{"compound": "Li2NbBiO6", "space_group": "R-3", "method": "GGA-PBEsol", "remark": "without LO-TO splitting", "maximum zone-center phonon frequency (no LO-TO splitting) [1/cm]": 752}
{"compound": "HfSeTe", "system": "sheet, +3.6% biaxial strain in its plane", "method": "PET-OMat-S (machine-learned potential)", "remark": "without LO-TO splitting", "maximum zone-center phonon frequency (no LO-TO splitting) [1/cm]": 185}
{"compound": "Ca2AlTaO6", "space_group": "P4/mmm", "method": "GGA-PBE", "remark": "without LO-TO splitting", "maximum zone-center phonon frequency (no LO-TO splitting) [1/cm]": 790}
{"compound": "Ni2CuAg", "space_group": "Amm2", "method": "PET-OMat-S (machine-learned potential)", "remark": "without LO-TO splitting", "maximum zone-center phonon frequency (no LO-TO splitting) [1/cm]": 249}
{"compound": "Ge2SSe3", "space_group": "C2", "system": "uniaxial strain ∥ [001]: -1.6%", "method": "GGA-PBE", "remark": "without LO-TO splitting", "maximum zone-center phonon frequency (no LO-TO splitting) [1/cm]": 348}
{"compound": "wurtzite CdO", "space_group": "P63mc", "system": "+2% biaxial strain in the (0001) plane", "method": "GGA-PBEsol", "remark": "without LO-TO splitting", "maximum zone-center phonon frequency (no LO-TO splitting) [1/cm]": 398, "observed": "unstrained CdO (rocksalt, Fm-3m): highest zone-centre phonon = 262 cm⁻¹ (infrared measurements)"}
{"compound": "AgIn", "space_group": "P-6m2", "system": "uniaxial strain ∥ [11-20]: +1.5%", "method": "r²SCAN", "remark": "without LO-TO splitting", "maximum zone-center phonon frequency (no LO-TO splitting) [1/cm]": 148}
{"compound": "Ga2S2Te", "space_group": "I4/mmm", "method": "PBE+D3(BJ)", "remark": "without LO-TO splitting", "maximum zone-center phonon frequency (no LO-TO splitting) [1/cm]": 280}
{"compound": "TaAs2", "space_group": "C2/m", "system": "+1.6% (010) biaxial strain, out-of-plane dimension fixed", "method": "GGA-PBEsol", "remark": "without LO-TO splitting", "maximum zone-center phonon frequency (no LO-TO splitting) [1/cm]": 259, "observed": "unstrained TaAs2 (monoclinic, C2/m): highest zone-centre phonon = 286.3 cm⁻¹ (single crystal, 10 K, polarized Raman scattering)"}
{"compound": "KLaTi2O6", "space_group": "P4/mmm", "system": "Amm2 symmetry before relaxation", "method": "GGA-PBEsol", "remark": "without LO-TO splitting", "maximum zone-center phonon frequency (no LO-TO splitting) [1/cm]": 737}
{"compound": "MgS", "space_group": "P63mc", "system": "-2.25% (11-20) biaxial strain, out-of-plane dimension fixed", "method": "GGA-PBEsol", "remark": "without LO-TO splitting", "maximum zone-center phonon frequency (no LO-TO splitting) [1/cm]": 410, "observed": "unstrained MgS (Fm-3m): highest zone-centre phonon = 240 cm⁻¹ (infrared spectroscopy)"}
{"compound": "BSb", "system": "two-dimensional (2D) nanosheet", "method": "RPBE", "remark": "without LO-TO splitting", "maximum zone-center phonon frequency (no LO-TO splitting) [1/cm]": 691}
{"compound": "Fe2P-type BaCl2", "system": "uniaxial strain ∥ [0001]: -1%", "method": "GGA-PBEsol", "remark": "without LO-TO splitting", "maximum zone-center phonon frequency (no LO-TO splitting) [1/cm]": 221}
{"compound": "CdHgS2", "space_group": "P3m1", "system": "+2.4% biaxial strain in the (10-10) plane", "method": "PET-MAD-S 1.6 (machine-learned potential)", "remark": "without LO-TO splitting", "maximum zone-center phonon frequency (no LO-TO splitting) [1/cm]": 282}
{"compound": "ScTlSe2", "space_group": "R-3m", "method": "PET-OMat-S (machine-learned potential)", "remark": "without LO-TO splitting", "maximum zone-center phonon frequency (no LO-TO splitting) [1/cm]": 252}
{"compound": "LiAlS2", "space_group": "P3m1", "system": "-3% biaxial strain in the (0001) plane", "method": "WC", "remark": "without LO-TO splitting", "maximum zone-center phonon frequency (no LO-TO splitting) [1/cm]": 583}